First-principles data

| Formula | Space group | Case | observed | Functional | Volume [Å³/atom] |
|---|---|---|---|---|---|
| Al3 Cu4 Ir1 | P3m1, no. 156 | - | - | MACE-MPA-0 (machine-learned potential) | 14 |
| Ag1 Co2 Ni3 | P4/mmm, no. 123 | - | - | r²SCAN | 12 |
| C1 Ge6 Sn1 | P3m1, no. 156 | +0.75% uniaxial strain parallel to [0001] | - | r²SCAN | 22 |
| BaS2 | Immm | +3.6% biaxial strain in the (010) plane | unstrained BaS2 (C2/c): volume = 29.04 Å³/atom (diffraction) | HSE06 | 32 |
| Cu2 Mg1 Se1 Si1 Te3 | Cm, no. 8 | - | - | SevenNet-0 (machine-learned potential) | 27 |
| Ni1 Y1 | Pm-3m, no. 221 | - | Ni1 Y1 (Pnma): volume = 20.34 Å³/atom (diffraction) | SevenNet-l3i5 (machine-learned potential) | 20 |
| Mn1 W3 | Fm-3m, no. 225 | - | - | HSE06 | 15 |
| S1 Te1 Zn2 | P-4m2, no. 115 | -0.8% uniaxial strain parallel to [001] | - | r²SCAN | 24 |
| Mg2 O8 Sn1 W1 Zn2 | C2/m, no. 12 | - | - | PBEsol | 12 |
| theta-aluminum oxide | - | (001) in-plane biaxial strain of -1% | unstrained Al2O3 (C2/m): volume = 9.37 Å³/atom (diffraction) | LDA | 9 |
| Mo1 Ta4 Ti1 | P-1, no. 2 | - | - | PET-MAD-S 1.6 (machine-learned potential) | 18 |
| B2 VRu | Pm-3m, no. 221 | - | volume = 13.50 Å³/atom (diffraction) | LAK | 14 |
| Cd2 Hg1 Te4 Zn1 | Pmm2, no. 25 | - | - | N12 | 33 |
| CaPdNiP2 | I-4m2 | - | - | PBEsol | 15 |
| Ac2Lu2Te5S | Cm | -0.8% biaxial strain in the (010) plane | - | PBEsol | 31 |
| Na2 O4 P1 Tl1 | I-42m, no. 121 | - | - | HSE06 | 15 |
| K3H2F | P-3m1 | - | - | PBEsol | 21 |
| Ca2 Sr1 Te3 | P-3m1, no. 164 | - | - | GAM | 36 |
| Al1 Cu1 Ir1 Pd1 | F-43m, no. 216 | -1% uniaxial strain parallel to [110] | - | HSE06 | 13 |
| Hg1 S2 Zn1 | P3m1, no. 156 | - | - | PBEsol+U+D4 | 22 |
| Ga1 Ir1 Mg1 | I4mm, no. 107 | (001) in-plane biaxial strain of +2% | - | r²SCAN | 15 |
| K2CoF2Br2 | C2/m | +1% biaxial strain in the (001) plane | - | CHGNet 0.3.0 (machine-learned potential) | 24 |
| CaSr4 | R-3m | - | - | r²SCAN | 53 |
| Ag2 Cu3 Ni1 | P-3m1, no. 164 | - | - | HSE06 | 14 |